Simulation summary

Crystal	Space group	Case	experiment	Theory	Mean atomic volume [Å³ per atom]
ScGaAlN3	I4mm	-2% biaxial strain in the (001) plane	-	DFT (PBEsol)	10
MgPb2TeO6	Fm-3m	-0.75% biaxial strain in the (001) plane	unstrained MgPb2TeO6 (Fm-3m): volume 12.72 Å³/atom (diffraction)	PET-OMAD-S (machine-learned potential)	13
ilmenite-type MnSnO3	R-3	-	volume 12.02 Å³/atom (diffraction)	PET-OMat-S (machine-learned potential)	13
Al₂In₂PAs₃	#25	-	-	DFT (PBEsol)	25